Compound	Symmetry	System	Functional	Remark	Result	measured
SnMnSr2O6	P4/mmm, tetragonal	-	PBEsol	not the ground state	mean atomic volume 12 Å³ per atom	-
SnZnS3	P3m1, trigonal	starting from the P3m1 structure	PBE+D3(BJ)	-	lattice parameter a 3.767 Å; unit-cell edge length c 9.036 Å; volumetric mass density 4.190 g/cm3; average nearest-neighbor distance 2.446 Å; shortest distance between tin and a neighbouring atom 2.602 Å	-
Nb3AsP2	Cc, monoclinic	-	PET-OMat-S (machine-learned potential)	-	Debye temperature ΘD from the average sound velocity 490.5 K	-
KLaRu2O6	Amm2	+3.6% biaxial strain in the (001) plane	PBEsol	-	lattice parameter a 7.619 Å; unit cell dimension b 3.333 Å; unit-cell edge length c 9.784 Å; volumetric mass density 6.365 g/cm3; average nearest-neighbor distance 2.106 Å; shortest center-to-vertex distance in the Ru coordination polyhedron 1.891 Å	-
ScAlN2	Pmn21	Pm order with 50% unlike pairs	PBEsol	doubtful: it includes the strain energy of another functional's geometry	ΔE relative to the P3m1 configuration -54.22 meV/atom	-
W3V2	C2/m, monoclinic	+3.6% axial strain along [001] at fixed cross-section	PBEsol	-	D(E) averaged from about 0.2 eV below to about 0.2 eV above EF 0.622 states/eV per atom; σ (uniaxial, tension positive) 12.65 GPa	-
Al4Ni3Co	P4/mmm, tetragonal	at 1.5 gigapascals	PBEsol	-	computed bandgap energy 0.0 eV	-
lonsdaleite (carbon)	P63/mmc, hexagonal	at 8 gigapascals	PBE0@PBE	-	computed bandgap energy 4.9 eV	C (diamond, Fd-3m) at ambient pressure: band gap = 5.47 eV
Ni3CoSiGe3	Pm, monoclinic	-	MACE-MPA-0 (machine-learned potential)	-	lowest zone-center optical phonon frequency (negative if imaginary) 113.7 cm-1	-
Sc4AlGaN6	P4/nmm	+1.5% biaxial strain in the (100) plane, other dimensions held	PET-OMAD-S (machine-learned potential)	-	strain energy 7.373 meV/atom; average in-plane stress (tensile positive) 7.266 GPa	-
Sn3AlBa4	Pmm2, orthorhombic	(001) plane strained biaxially by +1.2%	PBE	-	maximum distance from Sn to its first-shell neighbors 3.002 Å; perpendicular strain ε⊥ along the (001) normal -0.855 %	-
BiLiCd	P4/nmm, tetragonal	-	PBEsol	-	mean atomic volume 23 Å³ per atom	-